At the DFT (PBEsol) level, W3MoO12 (P4) shows a unit cell dimension a of 5.223 Å and a c of 7.901 Å.

At the DFT (PBEsol) level, CuZnO2 (Pmma) shows a unit cell dimension a of 5.515 Å, a unit-cell edge length b of 5.516 Å, a c of 3.571 Å, a calculated density of 4.919 g/cm^3, a mean nearest-neighbour distance of 1.943 Å and a shortest interatomic distance of 1.936 Å.

According to DFT-LDA, BaCaZr2O6 (P4/mmm) has a unit cell dimension a of 4.095 Å, a c of 8.184 Å, a calculated density of 5.516 g/cm^3, a mean nearest-neighbour distance of 2.201 Å and a mean nearest-neighbour (NN) distance of calcium for a coordination number of 12 of 2.852 Å.

At the r2SCAN meta-GGA level, W substituting for Re in cubic ReO3 (Pm-3m) (1 in 8) shows a unit cell dimension a of 3.752 Å, a mean dopant–neighbour distance over the 6 closest atoms of 1.892 Å and a per-atom volume change ΔV/V_0 of 0.456 %.

At the r2SCAN meta-GGA level, Ni2AsBi (P-6m2) shows a unit cell dimension a of 3.813 Å, a c of 5.312 Å, a calculated density of 9.965 g/cm^3, a mean nearest-neighbour distance of 2.480 Å and a shortest interatomic distance of 2.387 Å.

According to DFT (PBE), a vanadium substitutional on Si (site 1 of 2) in GeSi2N4 (Cc) (1/8 substitution) has a unit cell dimension a of 6.665 Å, a unit-cell edge length b of 9.437 Å, a c of 5.774 Å, a mean dopant–neighbour distance over the 4 closest atoms of 1.875 Å and a per-atom volume change ΔV/V_0 of 2.093 %.

At the PBE+D3(BJ) level, the As_S defect (next to 3 Zr) in ordered Hf0.5Zr0.5SSe (P3m1) (1/8 substitution) shows a unit cell dimension a of 3.668 Å, a c of 11.74 Å, a mean dopant–neighbour distance over the 3 closest atoms of 2.667 Å and a per-atom volume change ΔV/V_0 of -0.920 %.

At the DFT (PBEsol) level, Cl substituting for Te in Cd3HgTe4 (P-43m) (1 in 16) shows a unit cell dimension a of 6.514 Å, a mean dopant–neighbour distance over the 4 closest atoms of 2.947 Å and a per-atom volume change ΔV/V_0 of 0.756 %.

According to DFT (PBEsol), the Ag_Mg defect in C15b Laves phase CaMgNi4 (1/4 substitution) has a unit cell dimension a of 6.899 Å, a mean dopant–neighbour distance over the 16 closest atoms of 2.890 Å and a per-atom volume change ΔV/V_0 of -0.321 %.

At the DFT (PBEsol) level, the Mg_Li defect (site 4 of 4) in ordered Li2Zr0.5Ti0.5O3 (C2) (Mg doping level: 25%) shows a unit cell dimension a of 5.174 Å, a unit-cell edge length b of 9.005 Å, a c of 5.118 Å, a mean dopant–neighbour distance over the 6 closest atoms of 2.092 Å and a per-atom volume change ΔV/V_0 of 1.534 %.

According to DFT (PBEsol), Ta2N (P-31m) has a unit cell dimension a of 5.261 Å, a c of 4.917 Å, a calculated density of 15.89 g/cm^3, a mean nearest-neighbour distance of 2.137 Å and a mean nearest-neighbour (NN) distance of nitrogen for a coordination number of 6 of 2.144 Å. Measurements on it find a = 5.285, c = 4.919 Å. Measurements on Ta2N (hexagonal) find a density of 15.8 g/cm³.

At the DFT (PBEsol) level, the Bi_Te defect (site 1 of 3) in ordered GeS0.25Te0.75 (Pm) (Bi doping level: 8.33%) shows a unit cell dimension a of 4.200 Å, a unit-cell edge length b of 4.053 Å, a c of 11.72 Å, a mean dopant–neighbour distance over the 6 closest atoms of 2.949 Å and a per-atom volume change ΔV/V_0 of -0.106 %.

At the DFT (PBEsol) level, the Nb_W defect in W (Nb doping level: 12.5%) shows a unit cell dimension a of 3.167 Å, a mean dopant–neighbour distance over the 8 closest atoms of 2.743 Å and a per-atom volume change ΔV/V_0 of 1.133 %.

According to PBE+D3(BJ), Y2Se3 (R-3m) has a unit cell dimension a of 4.087 Å, a c of 28.37 Å, a calculated density of 5.034 g/cm^3, a mean nearest-neighbour distance of 2.787 Å and an average spacing between adjacent layers of 9.455 Å. In experiments on Y2Se3 (Fddd), the density is 5.13 g/cm³.

According to DFT (PBE), Ta3Ge5Si (C2) has a unit cell dimension a of 4.975 Å, a unit-cell edge length b of 8.615 Å, a c of 6.765 Å, a calculated density of 10.70 g/cm^3, a mean nearest-neighbour distance of 2.649 Å and a conventional unit-cell parameter β of 90.09 °.

According to DFT (PBE), the Cd_In defect in ordered In0.5Ga0.5AlO3 (Cm) (Cd doping level: 25%) has a unit cell dimension a of 12.51 Å, a unit-cell edge length b of 3.095 Å, a c of 5.931 Å, a mean dopant–neighbour distance over the 6 closest atoms of 2.246 Å and a per-atom volume change ΔV/V_0 of 0.185 %.